Computed values

| Compound | Space group | Case | Theory | Remark | Result | measured |
|---|---|---|---|---|---|---|
| Cs3K2LiSb2 | R-3m, No. 166 | - | HSE06 | - | calculated smallest direct gap 1.736 eV | - |
| Ge9C | R3m, No. 160 | - | r2SCAN | - | calculated energy gap 0.00 eV | - |
| SnHg3S4 | P-43m, No. 215 | - | HSE06 | - | volumetric mass density 6.334 g/cm³; nearest-neighbor distance averaged over all atoms 2.605 Å; unit-cell edge length a 6.060 Å; mean Sn-site bond distance (CN = 4) 2.754 Å | - |
| ScTiS | P4/nmm, No. 129 | - | PBEsol | - | elastic stiffness constant C13 48.09 GPa; elastic stiffness constant C33 201.4 GPa; elastic stiffness constant C44 59.64 GPa; maximum spin magnetic moment on a single atom 0.171 Bohr magnetons; ħω_p (directional average) 3.160 eV; in-plane Drude plasma frequency 3.260 eV | - |
| Ti6O | P-31m | +1% biaxial strain in the (11-20) plane | PBEsol | - | V/N 15.0 Å³ per atom | unstrained Ti6O (P-31m): volume 15.43 Å³/atom (diffraction) |
| GaBP2 | Cm, No. 8 | - | PET-MAD-S 1.6 (machine-learned potential) | - | aggregate compressional wave velocity VP 7.764 km/s; transverse elastic wave velocity in the polycrystal 4.760 km/s; Debye temperature from elastic constants 627.9 K | - |
| BaCa4Cd | P4/mmm, No. 123 | -1.5% biaxial strain in the (001) plane | AM05 | - | V/N 37.0 Å³ per atom | - |
| TaN | P-62m | at 2 GPa | r2SCAN | - | V/N 11.3 Å³ per atom | TaN (P-62m) at ambient pressure: volume 11.34 Å³/atom (diffraction) |
| AuZn2AlTe4 | I-42m, No. 121 | on the lattice of AgZn2AlTe4 | PET-OMat-S (machine-learned potential) | without LO-TO splitting | highest optical phonon frequency at Γ 294 1/cm | - |
| GaAlNSb | Pmc2_1, No. 26 | - | PET-OMAD-S (machine-learned potential) | - | G_VRH 31.53 GPa; VRH Young's modulus 84.18 GPa; νH 0.335; aggregate compressional wave velocity VP 4.889 km/s; transverse elastic wave velocity in the polycrystal 2.435 km/s; Debye temperature from elastic constants 309.5 K | - |
| Cu2ThBr6 | P-31m, No. 162 | - | rVV10 | - | V/N 28.1 Å³ per atom | - |
| B2 RuAl | Pm-3m | - | PET-MAD-S 1.6 (machine-learned potential) | without LO-TO splitting | highest optical phonon frequency at Γ 320 1/cm | - |
| K2Ag2ZrS4 | C222 | - | SCAN+rVV10 | doubtful | harmonic mean of the directional hole effective masses 0.845 m0 | - |
| ReFeB2 | Amm2, No. 38 | - | HSEsol | doubtful | V/N 9.1 Å³ per atom | - |
| Ba3Sc2ZrO9 | P-3m1, No. 164 | +1.5% biaxial strain in the (11-20) plane | r2SCAN | - | out-of-plane strain ε⊥ for the (11-20) orientation -1.154 % | - |
| Fe2CoIr6 | P-31m | - | HISS | - | V/N 13.5 Å³ per atom | - |
| SnHfO4 | Pmn21 | - | PET-OMat-S (machine-learned potential) | - | V/N 12.7 Å³ per atom | - |
| SrPdIrGe2 | I-4m2, No. 119 | - | HSEsol+SOC | - | calculated energy gap 0.00 eV | - |
| SnPb2SiO8 | C2/m, No. 12 | - | PBEsol | without LO-TO splitting | highest optical phonon frequency at Γ 709 1/cm | - |
| Sr4NBiO | I4mm, No. 107 | - | r2SCAN-L | - | V/N 27.2 Å³ per atom | - |
| La2RhAu | Amm2 | - | PBEsol | - | min. optical phonon freq. at Γ (imag. as negative) 65.10 1/cm | - |
| BaPdPt2O6 | Cmmm, No. 65 | - | optB88-vdW | - | V/N 13.2 Å³ per atom | - |
| Ba2Ag2AsSb | P-6m2, No. 187 | - | r2SCAN | without LO-TO splitting | highest optical phonon frequency at Γ 161 1/cm | - |
| TiV3In2C2 | P3m1, No. 156 | - | r2SCAN | - | phonon resistivity ρph perpendicular to c at T = 300 K 41.01 uOhm cm; phonon contribution to the c-axis resistivity at 300 K 67.33 uOhm cm; electron-phonon interaction constant lambda 0.266; conduction-electron mean free path at 300 K 5.979 nm | - |